compound & space group & system & functional & result & experiment \\
\hline
NaCrSSe & R3m, rhombohedral & - & PBE & cell parameter a 3.681 angstrom; c-axis lattice parameter 20.03 angstrom; volumetric mass density 3.942 g/cm³; average nearest-neighbor distance ⟨d_NN⟩ 2.579 angstrom; closest atom–atom distance 2.461 angstrom & - \\
Cd4SSeTe2 & P3m1 & - & PBE & cell parameter a 4.492 angstrom; c-axis lattice parameter 14.68 angstrom & - \\
Ti2IrPtSi4 & Pm, monoclinic & Mg_Ti center (site 2 of 2), 1-in-8 replacement & PBEsol & cell parameter a 4.628 angstrom; unit-cell parameter b 3.845 angstrom; c-axis lattice parameter 6.451 angstrom; mean dopant–neighbour distance over the 7 closest atoms 2.637 angstrom; volumetric strain based on volume per atom 1.140 % & - \\
MoO3-II & P21/m, monoclinic & - & rev-vdW-DF2 & cell parameter a 3.902 angstrom; unit-cell parameter b 3.703 angstrom; c-axis lattice parameter 7.262 angstrom; volumetric mass density 4.684 g/cm³; average nearest-neighbor distance ⟨d_NN⟩ 1.770 angstrom; cell angle beta (conventional cell) 103.4 deg & a = 3.954, b = 3.687, c = 7.095 Å (on the paper's own axes); MoO3 (orthorhombic, Pnma): density = 4.692 g/cm³ \\
EuCd2As2 & P-3m1, trigonal & Ba_Eu center, 1-in-6 replacement & PBEsol & cell parameter a 4.434 angstrom; c-axis lattice parameter 7.173 angstrom; mean dopant–neighbour distance over the 6 closest atoms 3.179 angstrom; volumetric strain based on volume per atom 2.001 % & - \\
HfPtGe2 & Pmn21, orthorhombic & - & PBE & cell parameter a 3.856 angstrom; unit-cell parameter b 5.853 angstrom; c-axis lattice parameter 6.482 angstrom; volumetric mass density 11.78 g/cm³; average nearest-neighbor distance ⟨d_NN⟩ 2.647 angstrom; closest atom–atom distance 2.606 angstrom & - \\
NaYZnN2 & I4mm, tetragonal & - & PBE & cell parameter a 3.530 angstrom; c-axis lattice parameter 12.43 angstrom & - \\
ZrTaAlC & P-6m2, hexagonal & Hf_Zr center, 12.5% Hf-doped & PBEsol & cell parameter a 3.156 angstrom; c-axis lattice parameter 14.21 angstrom; mean dopant–neighbour distance over the 3 closest atoms 2.234 angstrom; volumetric strain based on volume per atom -0.310 % & - \\
Ru2PSb & Pmn21 & - & PBE & cell parameter a 3.141 angstrom; unit-cell parameter b 6.466 angstrom; c-axis lattice parameter 6.268 angstrom; volumetric mass density 9.257 g/cm³; average nearest-neighbor distance ⟨d_NN⟩ 2.489 angstrom; closest atom–atom distance 2.399 angstrom & - \\
SiO2 & I41/amd & - & PBEsol & cell parameter a 3.501 angstrom; c-axis lattice parameter 8.471 angstrom & - \\
Fe6PtNi & Fm-3m, cubic & Cu_Ni center, 1-in-4 replacement & PBE & cell parameter a 7.350 angstrom; mean dopant–neighbour distance over the 12 closest atoms 2.610 angstrom; volumetric strain based on volume per atom 0.193 % & - \\
TaWS4 & - & sheet & PBEsol & cell parameter a 3.232 angstrom; unit-cell parameter b 5.612 angstrom; thickness between the outermost atoms 3.121 angstrom & - \\
HfSSe & P3m1, trigonal & - & PBE+D3(BJ) & cell parameter a 3.657 angstrom; c-axis lattice parameter 17.76 angstrom; volumetric mass density 7.010 g/cm³; average nearest-neighbor distance ⟨d_NN⟩ 2.579 angstrom; mean layer spacing 5.921 angstrom & - \\
body-centered cubic Ta & - & Zr_Ta center, 1-in-32 replacement & PBE & cell parameter a 3.327 angstrom; mean dopant–neighbour distance over the 8 closest atoms 2.926 angstrom; volumetric strain based on volume per atom 0.618 % & - \\
GeSi2N4 & Imma & C substituting for N (next to 1 Ge and 3 Si), 1 in 16 & r2SCAN & cell parameter a 5.602 angstrom; unit-cell parameter b 5.618 angstrom; c-axis lattice parameter 7.920 angstrom; mean dopant–neighbour distance over the 4 closest atoms 1.943 angstrom; volumetric strain based on volume per atom 1.209 % & - \\
As2Te3 & C2/m & Ge substituting for As (next to 6 Te), 1 in 12 & PBE+D3(BJ) & cell parameter a 14.17 angstrom; unit-cell parameter b 4.008 angstrom; c-axis lattice parameter 9.734 angstrom; mean dopant–neighbour distance over the 6 closest atoms 2.886 angstrom; volumetric strain based on volume per atom -0.499 % & - \\
HgZnO2 & R3m, rhombohedral & - & PBEsol & cell parameter a 3.321 angstrom; c-axis lattice parameter 17.79 angstrom & - \\
TiTaAgAl3 & Amm2, orthorhombic & - & PBE & cell parameter a 4.156 angstrom; unit-cell parameter b 3.987 angstrom; c-axis lattice parameter 11.99 angstrom; volumetric mass density 6.983 g/cm³; average nearest-neighbor distance ⟨d_NN⟩ 2.756 angstrom; closest atom–atom distance 2.733 angstrom & - \\
GaAl5N3P3 & Cm & C substituting for N (site 3 of 3), 1 in 9 & PBEsol & cell parameter a 12.68 angstrom; unit-cell parameter b 3.429 angstrom; c-axis lattice parameter 8.534 angstrom; mean dopant–neighbour distance over the 4 closest atoms 1.966 angstrom; volumetric strain based on volume per atom 0.410 % & - \\
Li2NbBiO6 & R3, rhombohedral & Sn_Bi center, 1-in-4 replacement & LDA & cell parameter a 5.266 angstrom; c-axis lattice parameter 13.96 angstrom; mean dopant–neighbour distance over the 6 closest atoms 2.074 angstrom; volumetric strain based on volume per atom -1.074 % & - \\
AuH4CoO4 & P-1 & - & rVV10 & cell parameter a 2.859 angstrom; unit-cell parameter b 5.468 angstrom; c-axis lattice parameter 7.084 angstrom; volumetric mass density 5.389 g/cm³; average nearest-neighbor distance ⟨d_NN⟩ 1.189 angstrom; mean layer spacing 4.905 angstrom & - \\
Co3Cu2 & Immm, orthorhombic & - & PBE & cell parameter a 2.509 angstrom; unit-cell parameter b 3.567 angstrom; c-axis lattice parameter 12.66 angstrom; volumetric mass density 8.911 g/cm³; average nearest-neighbor distance ⟨d_NN⟩ 2.445 angstrom; closest atom–atom distance 2.364 angstrom & - \\
cubic SrZrO3 & Pm-3m, cubic & - & PBE & cell parameter a 4.175 angstrom; volumetric mass density 5.176 g/cm³; average nearest-neighbor distance ⟨d_NN⟩ 2.260 angstrom; mean separation ⟨d⟩ between strontium and its 12 closest neighbors 2.952 angstrom & a = 4.154 Å (cubic perovskite), density = 5.48 g/cm³ (cubic, theoretical (X-ray) density) \\
1T-CrTe2 & - & - & rev-vdW-DF2 & cell parameter a 3.794 angstrom; c-axis lattice parameter 6.070 angstrom & a = 3.788, c = 6.103 Å (powder X-ray diffraction) \\
HfZrC2 & P4/mmm, tetragonal & - & PBE & cell parameter a 3.309 angstrom; c-axis lattice parameter 4.679 angstrom; volumetric mass density 9.519 g/cm³; average nearest-neighbor distance ⟨d_NN⟩ 2.339 angstrom; closest atom–atom distance 2.339 angstrom & - \\
BaSr3Cu2O6 & C2, monoclinic & - & PBEsol & cell parameter a 5.337 angstrom; unit-cell parameter b 12.61 angstrom; c-axis lattice parameter 5.337 angstrom; cell angle beta (conventional cell) 96.01 deg & - \\
In3GaN4 & Pm, monoclinic & - & LDA & cell parameter a 5.543 angstrom; unit-cell parameter b 3.409 angstrom; c-axis lattice parameter 5.939 angstrom; cell angle beta (conventional cell) 90.11 deg & - \\
Mg3BN3 & P63/mmc & Si substituting for B, 1 in 8 & PBE & cell parameter a 3.571 angstrom; c-axis lattice parameter 16.26 angstrom; mean dopant–neighbour distance over the 2 closest atoms 1.654 angstrom; volumetric strain based on volume per atom 1.188 % & - \\
Ge3Si5 & P3m1, trigonal & Sb_Si center (site 3 of 5), 1-in-20 replacement & PBEsol & cell parameter a 3.925 angstrom; c-axis lattice parameter 12.87 angstrom; mean dopant–neighbour distance over the 4 closest atoms 2.595 angstrom; volumetric strain based on volume per atom 1.771 % & - \\
HfZr3O8 & I-42m, tetragonal & - & PBEsol & cell parameter a 5.060 angstrom; c-axis lattice parameter 10.33 angstrom & - \\
berndtite (SnS2) & P-3m1, trigonal & -1.6% biaxial strain in the (0001) plane & PBE+D3(BJ) & cell parameter a 3.609 angstrom; c-axis lattice parameter 5.889 angstrom & SnS2 (P-3m1): a = 3.649, c = 5.902 Å (single crystal, grown by chlorine vapor transport, 730-680 C, X-ray diffraction) \\
SiGe & Pmm2 & - & PBE & cell parameter a 3.975 angstrom; unit-cell parameter b 7.940 angstrom; c-axis lattice parameter 5.598 angstrom; volumetric mass density 3.786 g/cm³; average nearest-neighbor distance ⟨d_NN⟩ 2.405 angstrom; d_min (non-H atoms only) 2.375 angstrom & - \\